formula & symmetry & case & method & V/N [Å³/atom] & measured \\
\hline
SrGa₂S₄ & I422 & - & PBEsol & 23 & - \\
WMoSn & I4/mmm & - & HSE06 & 18 & - \\
BN & Fmm2 & +1% biaxial strain in the (010) plane & rev-vdW-DF2 & 9 & unstrained BN (F-43m): volume 5.91 Å³/atom (diffraction) \\
Rb₂TeBr₆ & I4/m & - & vdW-DF3-opt1 & 33 & - \\
RuCuAl₂ & Cmme & - & PBEsol & 13 & - \\
MgCd3SeTe3 & R3m & - & SevenNet-0 (machine-learned potential) & 34 & - \\
AlNbO4 & Cmmm & +1.5% uniaxial strain along [100] & r2SCAN & 10 & - \\
Mo3W2Al & P4/mmm & - & PBEsol & 15 & - \\
ordered Zr₀.₇₅Ti₀.₂₅S₂ & R3̄m & - & HSE06 & 23 & - \\
alpha-cristobalite GeO₂ & - & +1.5% uniaxial strain along [100] & PET-OMAD-S (machine-learned potential) & 15 & unstrained GeO2 (P42/mnm): volume 9.21 Å³/atom (diffraction) \\
beta-MgAgSb & P4/nmm & +1.5% biaxial strain in the (100) plane & optB88-vdW & 23 & unstrained MgAgSb (I-4c2): volume 22.27 Å³/atom (diffraction) \\
ordered CdSe₀.₂₅Te₀.₇₅ & Pm & - & bond-order (force field) & 32 & - \\
Mn2CoGe & F-43m & - & LDA & 11 & - \\
CdScAsS & R3m & - & LDA & 26 & - \\
TiNiAl4 & Amm2 & - & rMS-RPBEl & 15 & - \\
Ti₂CN & P3m1 & - & HSE06 & 10 & - \\